Simulation summary

* cubic Cu₃N: HSE06+D3 V/N 13.3 Å3/atom [experiment: volume 13.87 Å³/atom (diffraction)]